Calculated properties

## BiSe (space group Cmcm)
r²SCAN+D4 results
density: 8.63 g/cm³
energy above competing phases: 177 meV/atom
states at Fermi level: 0.46 per eV per atom
lab value: BiSe (nevskite, P-3m1): density 8.31 g/cm³ (from X-ray cell)

## ZnMn2B2 (space group Cmmm)
r²SCAN results
largest atomic moment: 2.86 μB
magnetisation: 1.34 T
size of the spin polarisation at Fermi level: 12 %
lead of parallel spins over the best other order: 9 meV per magnetic atom

## VCu2RbS4(010) surface (space group Ama2)
r²SCAN results
ionization potential: 4.34 eV

## Hf8N (space group P-3m1)
r²SCAN results
bulk modulus: 126 GPa

## CdLi6Ge3Te2Se4S4 (space group P1)
r²SCAN results
computed band gap: 1.58 eV

## Al2IrLi (space group Fm-3m)
r²SCAN results
shear modulus: 68 GPa
Young's modulus: 177 GPa

## InPt(101) surface (space group C2/m)
r²SCAN results
work function: 4.60 eV

## tetragonal Na3PO4
HSE06 results
computed band gap: 5.80 eV

## Na2Sr4O10 (space group P2_1/c)
r²SCAN results
formation energy: -1.86 eV/atom

## Fe2Co (space group P4/mmm)
r²SCAN results
largest atomic moment: 3.04 μB
magnetisation: 2.49 T
size of the spin polarisation at Fermi level: 30 %
lead of parallel spins over the best other order: 253 meV per magnetic atom
lab value: Fe2Co (phase not stated): saturation magnetisation 2.43 T (298 K, saturation induction, approximate composition)

## RaGe (space group P212121)
r²SCAN results
density: 6.92 g/cm³
energy above competing phases: 44 meV/atom
cohesive energy: 3.17 eV/atom

## Sn3O4 (space group P21/c)
derived from HSE06, and from the study of doping limits (r²SCAN+rVV10, against HSE06's band edges) results
span between the two doping limits: 2.68 eV

## Zr3GeO8 (space group Fmm2)
r²SCAN results
volume: 11.1 Å³/atom
lab value: Zr3GeO8 (I-42m): volume 10.91 Å³/atom (diffraction)

## Sc15Fe8BaS32 (space group R-3m)
r²SCAN results
formation energy: -1.66 eV/atom

## RhBiO3(201) surface (space group Pnma)
r²SCAN results
surface energy: 1.04 J/m2

## Sr16Ge3As2Te7 (space group P1)
HSE06 results
computed band gap: 1.58 eV